ordered AgIn0.5Ga0.5SeTe [C2, monoclinic], biaxial ε∥ = +2%, (001) plane; r²SCAN+rVV10; volume per atom 29.4 A^3/atom
Sr2SeF2 [I4/mmm, tetragonal]; PET-MAD-S 1.6 (machine-learned potential); volume per atom 20.8 A^3/atom
ordered Sc0.5In0.25Ga0.25N [P2/m, monoclinic]; DFT (PBEsol); volume per atom 11.1 A^3/atom
Li2GaScO4 [I-4, tetragonal]; DFT (r2SCAN); volume per atom 11.5 A^3/atom
ordered Li0.25Na0.75I [I-42m, tetragonal]; r²SCAN+rVV10; volume per atom 40.2 A^3/atom
NbV2Mo3 [C2/m, monoclinic]; PET-OMAD-S (machine-learned potential); volume per atom 14.9 A^3/atom
MoZn2Al [P4/mmm]; hybrid DFT (HSE06); volume per atom 14.4 A^3/atom
BaMg2As2 [I4/mmm, tetragonal]; DFT (PBEsol); volume per atom 25.1 A^3/atom
low-pressure Mg3BN3, biaxial ε∥ = +0.75%, (0001) plane; DFT (r2SCAN); volume per atom 12.5 A^3/atom; vs measured: unstrained Mg3BN3 (P63/mmc): volume 12.46 Å³/atom (diffraction)
HfZrCo2Cd [C2, monoclinic]; HISS+SOC; volume per atom 16.7 A^3/atom
Ba3Sc2WO9 [P-3m1, trigonal]; DFT (r2SCAN); volume per atom 14.0 A^3/atom
MoRu2Ni [P4/mmm, tetragonal]; r²SCAN+rVV10; volume per atom 13.1 A^3/atom
NiCuSb2 [P-3m1, trigonal], biaxial ε∥ = +2%, (11-20) plane; CHGNet 0.3.0 (machine-learned potential); volume per atom 18.7 A^3/atom; vs measured: unstrained NiCuSb2 (P-3m1): volume 18.26 Å³/atom (diffraction)
Cs2Na2HfTe4 [C222, orthorhombic]; HISS; volume per atom 45.1 A^3/atom
LaLuSbTe [R3m, rhombohedral]; r²SCAN+SOC; volume per atom 31.1 A^3/atom
KIrS2 [R-3m, rhombohedral]; DFT (r2SCAN); volume per atom 23.9 A^3/atom